Calculated properties

PBEsol gives the GaAgSr2(010) surface in Amm2 (6.8 Å film) a surface energy of 0.65 J/m².
mBEEF predicts that wolframite-type nickel(II) molybdate (remark: not the ground state) has a largest spin moment on one atom of 1.644 μB. Experimentally, NiMoO4 (C2/m) has an ordered moment of 1.62 μB (for Ni, 1.5 K, neutron powder diffraction).
LDA gives Li substituting for Ge (site 2 of 3) in SnGeSe2 in P3m1 (1 in 9) (remark: doubtful: it includes the strain energy of another functional's geometry) a substitution energy of -1.73 eV.
HSE06 predicts that the (11-20) surface of Cs2Y2S3Te in P3m1 (10.3 Å film) has a theoretical smallest direct gap of 2.396 eV.
PBEsol gives a neutral V_In center (9-fold site) in In5Ir in I4/mcm (24-atom cell) a density of states within about 0.4 eV of the Fermi level of 0.387 states/eV per atom.
LDA gives a neutral Ge_Si center (site 4 of 4) in Ge7Si4C in Cm (36-atom cell, from the pure elements) (remark: doubtful: it includes the strain energy of another functional's geometry) a formation energy of -0.07 eV.
PET-OMat-S (machine-learned potential) predicts that a neutral V_Te center (site 2 of 2) in AgScTe2 in P2/m (32-atom cell, from the pure elements) has a formation energy of 1.77 eV.
rVV10 gives Zr2SSe3 in Pmn2_1 a theoretical smallest direct gap of 0.528 eV.
PBEsol gives the (001) surface of Al5Se8 in F-43m (10.4 Å film) a work function of 5.72 eV.
HSE06+D3 gives PtTiHf2S8 in P2/m a mean distance from Hf to its 6 nearest neighbours of 2.513 Å.
HSE06 predicts that a neutral Y_Mg center (site 1 of 3) in Y4Mg5Ca in P4/mmm (40-atom cell, from the pure elements) (remark: doubtful: it includes the strain energy of another functional's geometry) has a formation energy of 1.02 eV.
HSEsol gives an isolated sheet of CuB2C8N8 (copper(II) tetracyanidoborate) in C2/m (1 layer) an ionization energy of 10.69 eV.
mBEEF predicts that Sn2Si7C in R3m has a density of states within about 0.4 eV of the Fermi level of 0.077 states/eV per atom.
optB86b-vdW predicts that KAu2AsO4 in I-42m has a density of states within about 0.4 eV of the Fermi level of 0.233 states/eV per atom.
PBEsol gives GaIr2YSi in P4/nmm an elastic constant C33 of 242.3 GPa, an elastic constant C44 of 55.26 GPa, a Poisson's ratio (Hill average) of 0.367, a longitudinal speed of sound in a polycrystal of 4.707 km/s, a transverse speed of sound in a polycrystal of 2.157 km/s and an elastic Debye temperature of 282.1 K.
optB88-vdW predicts that a (110) film of YScAgCu (about 10 Å thick, with Lu for the outermost Y) has a theoretical band gap of 0.00 eV.
r2SCAN gives an Au_Pd center in Al3Pd2Ba in Cmcm (1 in 8) a density of states within about 0.4 eV of the Fermi level of 0.401 states/eV per atom.
r2SCAN+rVV10 gives a neutral Co vacancy in LaCoAs2 in P4/nmm (32-atom cell) (remark: doubtful) a density of states within about 0.4 eV of the Fermi level of 0.547 states/eV per atom, a spin polarisation near the Fermi level of 0.68 %, a net spin moment of the cell of 4.6 μB and a largest spin moment on one atom of 1.167 μB.
HISS gives the CuTiZr(100) surface in P4/nmm (4.6 Å film) a work function of 3.57 eV.
r2SCAN+rVV10 predicts that a Ta_Hf center in Ga5Mn2Hf in C2/m (1 in 4) (remark: doubtful: it includes the strain energy of another functional's geometry) has a substitution energy of 1.22 eV.
r2SCAN gives the honeycomb layered Na3SbCo2O6(010) surface (4.5 Å film) (remark: doubtful: the run may have ended in a false, metastable or unconverged electronic or spin state) a surface energy of 0.90 J/m².
r2SCAN predicts that CsCoF3 in P63/mmc (remark: doubtful: the run may have ended in a false, metastable or unconverged electronic or spin state) has a formation energy of -2.54 eV per atom.
HSE06 predicts that W2Mo2TiHfO18 in I4mm (remark: doubtful: the cells may be in different spin or electronic states, so their differences needn't come from the stated change) has a density of states within about 0.4 eV of the Fermi level of 0.101 states/eV per atom and a largest spin moment on one atom of 1.596 μB.
r2SCAN gives the NbHf2C3(001) surface in I4/mmm (20.4 Å film) a surface energy of 1.84 J/m².
LDA gives a (100) slab of AlAsO4 (aluminum orthoarsenate) in Cmmm (9.0 Å film) a work function of 7.89 eV.
HSE03 gives a (11-20) film of PdNi (about 8 Å thick) a magnetic moment of 0.60 μB per atom.
optPBE-vdW gives a Mn_Sn center in Sn2Ca6O in Fm-3m (1 in 8) (remark: doubtful) a substitution energy of 3.99 eV.
r2SCAN+rVV10 gives Ti3SiO in Cmcm a density of states within about 0.4 eV of the Fermi level of 0.460 states/eV per atom.
r2SCAN predicts that a thin (010)-oriented layer of NiCuMg2Ge2 (about 12 Å thick ({001} on the underlying tetragonal axes)) has a density of states within about 0.2 eV of the Fermi level of 0.532 states/eV per atom.
rev-vdW-DF2 predicts that the (010) surface of YIrGe in Pnma (8.5 Å film) has a work function of 3.89 eV.
HSE06 gives the CrV(111) surface in Fd-3m (6.6 Å film) (remark: doubtful: it includes the strain energy of another functional's geometry) a surface energy of 3.46 J/m².
r2SCAN gives CaAg2Zn2 in I4/mmm a theoretical band gap of 0.00 eV.